{"compound": "delafossite-type NbCuN2", "method": "r²SCAN", "calculated minimum direct band gap [eV]": 0.78}
{"compound": "FeAgO2", "space_group": "I-4m2", "observed": "FeAgO2 (R-3m): volume = 12.39 Å³/atom (diffraction)", "method": "r2SCAN+U", "atomic volume [A^3/atom]": 16}